First-principles data

Co2In (P6_3/mmc, no. 194)
functional: hybrid DFT (HSE06)
remark: doubtful: the run may have ended in a false, metastable or unconverged electronic or spin state
volume: 15.6 Å³/atom

Ti8C2N3 (C2/m), at 12 GPa
functional: CHGNet 0.3.0 (machine-learned potential)
volume: 11.2 Å³/atom

FeIr6Cu (P4/mmm, no. 123)
functional: DFT-PBEsol
volume: 13.5 Å³/atom

YRh2GaSi (P4/nmm, no. 129)
functional: hybrid DFT (HSE06)
volume: 16.8 Å³/atom

anti-CdI2-type Ti2O (P-3m1, no. 164), uniaxial strain ε = -3% along [1-100]
functional: DFT-PBEsol
volume: 11.7 Å³/atom

AgCuHgGeSe4 (Ama2), -2.4% uniaxial strain along [100]
functional: DFT (r2SCAN)
volume: 25.1 Å³/atom

LaCoGe (P4/nmm), spins alternating (110) planes
functional: DFT (r2SCAN)
volume: 20.9 Å³/atom
experimental value: LaCoGe (P4/nmm): volume = 20.60 Å³/atom (diffraction)

Mg6NAsBi2 (Fm-3m, no. 225)
functional: DFT-PBEsol
volume: 20.5 Å³/atom

CaMnF6 (P312, no. 149)
functional: DFT (r2SCAN)
volume: 13.5 Å³/atom

Pt2RhCoAl4 (Cmmm, no. 65)
functional: SevenNet-l3i5 (machine-learned potential)
volume: 13.7 Å³/atom

BaCu2Ge (P6_3/mmc, no. 194)
functional: hybrid DFT (HSE06)
volume: 22.5 Å³/atom

C6H15N3O7 (P2_1, no. 4), 1.5 GPa
functional: PET-OMat-S+D3(BJ) (machine-learned potential)
volume: 8.0 Å³/atom
experimental value: C6H15N3O7 (P21) at ambient pressure: volume = 8.83 Å³/atom (293 K, diffraction)

Fe2RhMn3Ni2 (R3m, no. 160)
functional: DFT (r2SCAN)
remark: doubtful
volume: 13.0 Å³/atom

Lu3NiGa2Al3 (P-62m)
functional: DFT-PBEsol
volume: 18.0 Å³/atom

ScTa2Ga4 (I4/mmm)
functional: LDA+SOC
volume: 16.4 Å³/atom

La9Ni2Sn3 (P-3m1)
functional: SG4
volume: 29.3 Å³/atom

FePdS2 (P-6m2, no. 187), uniaxial strain ε = -1% along [0001]
functional: MACE-MPA-0 (machine-learned potential)
volume: 15.3 Å³/atom

La2Pd4GaAl3 (P-4m2, no. 115), uniaxial strain ε = -2.4% along [001]
functional: DFT-PBEsol
volume: 19.2 Å³/atom

ScCuPb (P6_3mc, no. 186)
functional: hybrid DFT (HSE06)
volume: 20.1 Å³/atom

Cd3Zn2Se5 (I-4m2, no. 119)
functional: DFT (r2SCAN)
volume: 26.3 Å³/atom

AgAl7 (Fm-3m, no. 225)
functional: N12
volume: 15.9 Å³/atom

FeNi4Zn2Sn (P4/mmm, no. 123)
functional: DFT-PBEsol
remark: not the ground state
volume: 12.3 Å³/atom

Sc3Hf2TaRu6 (Cmmm, no. 65)
functional: DFT (r2SCAN)
volume: 16.4 Å³/atom

Mn14CrCo (P4/mmm, no. 123), 8 GPa
functional: MACE-MPA-0 (machine-learned potential)
volume: 10.7 Å³/atom

LaYO2Te (I4mm, no. 107)
functional: SevenNet-0 (machine-learned potential)
volume: 21.1 Å³/atom

Pb2SnZnTe4 (R-3m, no. 166)
functional: SevenNet-0 (machine-learned potential)
volume: 31.6 Å³/atom

VHf2Pt2S10 (P-3m1, no. 164)
functional: rev-vdW-DF2
volume: 19.7 Å³/atom

C9H8BrNO2 (P-1, no. 2), 2 GPa
functional: r²SCAN+D3(BJ)
remark: doubtful: the cell isn't fully relaxed
volume: 9.1 Å³/atom
experimental value: C9H8BrNO2 (P-1) at ambient pressure: volume = 11.08 Å³/atom (296 K, diffraction)

Mn3GaVSe8 (R3m), -0.5% biaxial strain in the (0001) plane
functional: DFT-PBEsol
remark: doubtful
volume: 18.9 Å³/atom

NiAu (Pm-3m, no. 221)
functional: WC
volume: 13.8 Å³/atom

TiV3Mn4 (Pmmm, no. 47)
functional: PET-OMat-S (machine-learned potential)
volume: 12.2 Å³/atom

Cu2NiSn (R3m, no. 160), 5 GPa
functional: hybrid DFT (HSE06)
volume: 13.3 Å³/atom
experimental value: Cu2NiSn (Fm-3m) at ambient pressure: volume = 13.26 Å³/atom (diffraction)